First-principles data

SnZrHf2S8 in C2/m by rVV10 → average volume per atom 23.2 Å3/atom
Zn6Au2CuNb3 in Cmmm by DFT (r2SCAN) (remark: without LO-TO splitting) → highest Γ-point phonon frequency 236 cm-1
Co2Ge in Fm-3m by PET-OMat-S (machine-learned potential) → average volume per atom 13.4 Å3/atom
beta-V2O5 in P21/m, +2.4% uniaxial strain along [100] by rVV10 → average volume per atom 11.8 Å3/atom; vs observed: unstrained V2O5 (Pmmn): volume 12.80 Å³/atom (292 K, diffraction)
Mg3Pt3Ge in R-3m by hybrid DFT (HSE06) → enthalpy of formation -0.73 eV per atom
VKI3 in P63/mmc by hybrid DFT (HSE06) (remark: not the ground state) → calculated bandgap energy 3.30 eV
InAl2P2Sb in I-4m2 by DFT (LDA) → lowest zone-center optical phonon frequency (negative if imaginary) 69.80 cm-1
CuNb2S5O in P1 by r2SCAN+rVV10 → calculated bandgap energy 0.00 eV